{"formula": "MnSe", "sg": "R-3m", "xc": "SevenNet-0 (machine-learned potential)", "mean atomic volume [Å³ per atom]": 20, "experimental value": "MnSe (P63mc): volume 24.70 Å³/atom (diffraction)"}
{"formula": "Ba2BiVO6", "sg": "I4/m, no. 87", "xc": "PET-OMat-S (machine-learned potential)", "mean atomic volume [Å³ per atom]": 15}
{"formula": "AuCuNiSn", "sg": "Pmm2, no. 25", "xc": "PET-OMat-S (machine-learned potential)", "mean atomic volume [Å³ per atom]": 16}
{"formula": "WMoO6", "sg": "P4mm", "xc": "LDA", "mean atomic volume [Å³ per atom]": 14}
{"formula": "KLiAu2S2", "sg": "Amm2, no. 38", "case": "+0.8% biaxial strain parallel to (001)", "xc": "HSE06@PBE", "calculated lowest direct bandgap [eV]": 2.998}
{"formula": "CrNiTe2", "sg": "P-3m1, no. 164", "case": "uniaxially strained by -1.5% along [11-20]", "xc": "PBE", "mean atomic volume [Å³ per atom]": 21}
{"formula": "AlBN2", "sg": "P-6m2", "xc": "HSE06@PBE", "calculated VBM–CBM gap [eV]": 3.8}
{"formula": "In2SbBi", "sg": "P4mm", "case": "at 6 GPa", "xc": "LDA", "remark": "doubtful", "average band velocity magnitude at EF [10⁵ m/s]": 7.502}
{"formula": "MgGeO3", "sg": "C2/m, no. 12", "case": "+3% biaxial strain parallel to (001)", "xc": "PBEsol", "electron effective mass m* [m₀]": 0.30}
{"formula": "AuTaN2", "sg": "R-3m", "xc": "PET-OMat-S (machine-learned potential)", "formation enthalpy [eV per atom]": -0.5}
{"formula": "Ti3O5", "sg": "C2/m, no. 12", "case": "-1% biaxial strain parallel to (100)", "xc": "PET-OMat-S (machine-learned potential)", "mean atomic volume [Å³ per atom]": 11, "experimental value": "unstrained Ti3O5 (C2/m): volume 10.93 Å³/atom (diffraction)"}
{"formula": "hcp Ta", "sg": "P63/mmc", "xc": "revTPSS", "near-Fermi-level density of states (DOS, window half-width ≈ 0.2 eV) [states/eV per atom]": 1.238, "average band velocity magnitude at EF [10⁵ m/s]": 4.951}
{"formula": "In3Ga2P4As", "sg": "R3m, no. 160", "xc": "SevenNet-0 (machine-learned potential)", "mean atomic volume [Å³ per atom]": 25}
{"formula": "rutile WO2", "xc": "PBEsol", "incompressibility [GPa]": 313}
{"formula": "ZrSnSe4", "sg": "P-4m2, no. 115", "xc": "PBE+SOC", "calculated VBM–CBM gap [eV]": 0.0}
{"formula": "SnZrNb2S8", "sg": "P3m1, no. 156", "case": "-1.6% biaxial strain parallel to (0001)", "xc": "LDA", "near-Fermi-level density of states (DOS, window half-width ≈ 0.4 eV) [states/eV per atom]": 0.328}
{"formula": "ordered Zr0.5Ti0.5Sn", "sg": "Pmn21, no. 31", "xc": "LDA", "calculated VBM–CBM gap [eV]": 0.0}
{"formula": "MgCd3Se4", "sg": "Amm2", "xc": "HSE06@PBE", "calculated VBM–CBM gap [eV]": 1.7}
{"formula": "SnGe2Te3", "sg": "P1", "case": "P1 order with 56% unlike pairs", "xc": "optB88-vdW", "formation enthalpy [eV per atom]": -0.2}
{"formula": "AlInGa6Sb8", "sg": "F-43m, no. 216", "case": "at 2 GPa", "xc": "PET-MAD-S 1.6 (machine-learned potential)", "mean atomic volume [Å³ per atom]": 29}
{"formula": "Fe3Co2", "sg": "I4/mmm", "xc": "PBEsol", "length of lattice vector a [angstrom]": 2.798, "c-axis length [angstrom]": 14.04, "mass density [g/cm^3]": 8.623, "mean distance to the closest neighbouring atom [angstrom]": 2.423, "shortest Co nearest-neighbour distance [angstrom]": 2.421, "longest Co–X distance (X = first-shell neighbor) [angstrom]": 2.425}
{"formula": "Mn2SbPb", "sg": "P-6m2, no. 187", "case": "+2% biaxial strain parallel to (0001)", "xc": "PBE", "length of lattice vector a [angstrom]": 4.218, "c-axis length [angstrom]": 5.670, "mass density [g/cm^3]": 8.341, "mean distance to the closest neighbouring atom [angstrom]": 2.793, "shortest Pb nearest-neighbour distance [angstrom]": 2.835, "longest Pb–X distance (X = first-shell neighbor) [angstrom]": 2.835}
{"formula": "RuRh", "sg": "R-3m", "case": "-2.25% biaxial strain in the (11-20) plane, other dimensions held", "xc": "PBE", "remark": "doubtful: the average over energy may be far from the value at the Fermi level itself, and can even change the other way", "near-Fermi-level density of states (DOS, window half-width ≈ 0.2 eV) [states/eV per atom]": 1.004}
{"formula": "alpha-NaAlO2", "xc": "PBE", "elastic stiffness constant C33 [GPa]": 255.2, "elastic stiffness constant C44 [GPa]": 66.01, "Poisson's ratio (Voigt–Reuss–Hill average)": 0.218, "polycrystalline longitudinal sound velocity [km/s]": 8.572, "vt (polycrystal) [km/s]": 5.147, "ΘD (elastic) [K]": 793.3}